First-principles data

According to DFT-PBEsol, Sr8IrRu3 (space group Pm-3m) has an atomic volume of 30.1 A^3/atom.
According to PET-OMat-S (machine-learned potential), MgYSn2 (space group P4/mmm) has an atomic volume of 24.9 A^3/atom.
At the MACE-MPA-0 (machine-learned potential) level, Pb2Sb2O7 (space group Imma) shows an atomic volume of 14.5 A^3/atom. Experiment gives Pb2Sb2O7 (Fd-3m) a volume of 12.78 Å³/atom (diffraction).
At the DFT-PBEsol level, BaSrCuAs2 (space group Cmc21) shows an atomic volume of 27.0 A^3/atom.
According to DFT-HSE06, La2GaCoO6 (space group R-3) has an atomic volume of 11.3 A^3/atom.
According to DFT (LDA), InGaO2 (space group R-3m) has an atomic volume of 12.5 A^3/atom.
According to DFT (LDA), TiIr2In (space group I4/mmm) has an atomic volume of 15.2 A^3/atom.
At the DFT-PBEsol level, SrGaSn3 (space group I4mm) shows an atomic volume of 27.9 A^3/atom.
According to DFT-HSE06, CaLa2TiO6 (space group R-3) has an atomic volume of 13.6 A^3/atom.
According to rev-vdW-DF2, Cd3HgS4 (space group P-43m) has an atomic volume of 26.2 A^3/atom.
At the DFT-PBEsol level, Y2ScInN4 (space group P4mm) (-1% biaxial strain in the (001) plane) shows an atomic volume of 13.0 A^3/atom.
According to r2SCAN+D3(BJ), Lu2CCl2 (space group R-3m) has an atomic volume of 20.1 A^3/atom.
At the PET-OMat-S (machine-learned potential) level, TiAl3-type Pd3In (space group I4/mmm) (at 2.5 GPa) shows an atomic volume of 16.2 A^3/atom.
According to DFT-HSE06, Ga6N2P3As (space group P3m1) (+3% isotropic strain within the (0001) plane) has an atomic volume of 18.5 A^3/atom.
According to r2SCAN50, GaAl3As2BiSb (space group Cm) has an atomic volume of 25.5 A^3/atom.
At the DFT-r2SCAN level, In2Ga2AlAs3P2 (space group Cm) shows an atomic volume of 23.9 A^3/atom.
According to DFT-HSE06, LiCuHgSnS4 (space group I-4) has an atomic volume of 22.2 A^3/atom.
At the DFT-PBEsol level, Mg2STe (space group P3m1) shows an atomic volume of 27.5 A^3/atom.
According to r2SCAN+SOC, Sn3GeO8 (space group P-4m2) (at p = 2.5 GPa) has an atomic volume of 12.6 A^3/atom.
According to CAM-B3LYP, CdS (space group I4/m) has an atomic volume of 30.5 A^3/atom. In experiments on CdS (F-43m), the volume is 24.81 Å³/atom (diffraction).
At the LAK level, Na2MgI4 (space group I4/mmm) shows an atomic volume of 39.2 A^3/atom.
According to DFT (LDA), NiP2 (space group Pnnm) has an atomic volume of 13.2 A^3/atom. When NiP2 (C2/c) is measured, the volume is 14.50 Å³/atom (diffraction).
At the BEEF-vdW level, RbHS (space group Cmcm) (+2% isotropic strain within the (001) plane) shows an atomic volume of 28.8 A^3/atom.
According to DFT-r2SCAN, AgGaCl3Br (space group P1) (uniaxial [100] strain of -2%) has an atomic volume of 29.8 A^3/atom.